Calculated properties

Formula	Symmetry	Case	Functional	Remark	Result	experimental value
tetragonal Tl24PbHg7Br40	I-4m2	-	HSEsol	-	ΔEf -0.78 eV per atom	-
orthorhombic Ba2Sc2O5	Pbam	Fe interstitial defect	r2SCAN	-	binding energy Eb of one inserted Fe atom -3.32 eV; lattice volume expansion due to a single iron interstitial 14.5 Å3; net cell magnetic moment change ΔM for one added Fe atom 2 μ_B	-
tetragonal AgCuHgSiS4	I-4	-	HSE06	-	calculated VBM–CBM gap 1.50 eV	-
(0 0 1) monoclinic BaSn2Cl6 surface	C2/m	-	HSE06, as a correction to r2SCAN+rVV10	-	HSE06 ionization potential 6.40 eV; hybrid-functional (HSE06) electron affinity at the most stable facet 2.49 eV	-
cubic AlSi28C3	I-43m	-	r2SCAN	-	D_calc 2.44 g cm⁻³; formation energy with respect to competing phases 205 meV atom⁻¹; cohesive energy 4.76 eV per atom; density of states at the Fermi level 0.14 per eV per atom	-
Hg2ZnTe3	Imm2	(010) surface	r2SCAN+rVV10	-	surface energy per unit area 0.27 J/m^2	-
Gd3ZnO	Pm-3m	-	r2SCAN	-	modulus of elasticity in shear 48 GPa; elastic modulus (E) 120 GPa	-
rhombohedral Ti2MnPdSb2	R3m	neutral Pd vacancy, Pd-rich	r2SCAN	-	energy of formation 1.85 eV	-
(0 0 1) orthorhombic Ca3Pd4Si4 surface	Immm	-	RPA, on RPBE's structures	-	hydrogen adsorption energy in the random phase approximation -0.22 eV; adsorption energy of CO in the random phase approximation -0.87 eV; RPA relative adsorption energy Ead(H) − Ead(CO) 0.65 eV	-
rhombohedral Y5Hf3N8	R-3m	-	r2SCAN+rVV10	-	incompressibility 213 GPa	-
tetragonal Mg2RhAg	P4/mmm	-	r2SCAN	-	modulus of elasticity in shear 43 GPa; elastic modulus (E) 112 GPa	-
tetragonal Zn2GeTe4	I-42m	-	HSE06	-	atomic volume 31.4 Å³/atom	-
wolframite-type MnMoO4	P2/c	neutral Mn vacancy	r2SCAN+U	-	M_tot(with vacancy) − M_tot(pristine) 7 μ_B	-
orthorhombic Cs2Pt3Se4	Fmmm	-	r2SCAN	-	incompressibility 22 GPa	-
Co4Al	I4/m	(211) surface	r2SCAN	-	surface energy per unit area 2.41 J/m^2	-
rhombohedral NdAlO3	-	-	r2SCAN	-	atomic volume 10.6 Å³/atom	volume 10.69 Å³/atom (diffraction)
triclinic Cu16OsMo7O32	P1	-	r2SCAN	the magnetic order is undecided	magnetic moment per atom 0.04 μ_B/atom	-
(0 0 1) tetragonal YZr2Ga surface	P4/mmm	-	r2SCAN+rVV10	-	surface energy per unit area 1.46 J/m^2	-
monoclinic Gd4CCl5	C2/m	-	r2SCAN	-	D_calc 5.59 g cm⁻³; formation energy with respect to competing phases 6 meV atom⁻¹; cohesive energy 4.97 eV per atom; density of states at the Fermi level 0.26 per eV per atom	-
triclinic Zn16Ti16O47S	P1	-	r2SCANh	-	magnetic moment per atom 0.00 μ_B/atom	-
orthorhombic W5Al	Cmmm	-	r2SCAN	-	calculated VBM–CBM gap 0.00 eV	-
Ho2ScSiSe2	Immm	neutral Se vacancy	r2SCAN	4f moments left out	M_tot(with vacancy) − M_tot(pristine) 0.00 μ_B	-
Ca2Pd3Ge	R-3m	(11-23) surface	r2SCAN+rVV10	-	workfunction 3.52 eV	-
(0 1 0) monoclinic CdZn2Se3 surface	Cc	-	r2SCAN+rVV10	-	E_vac − E_VBM 5.92 eV	-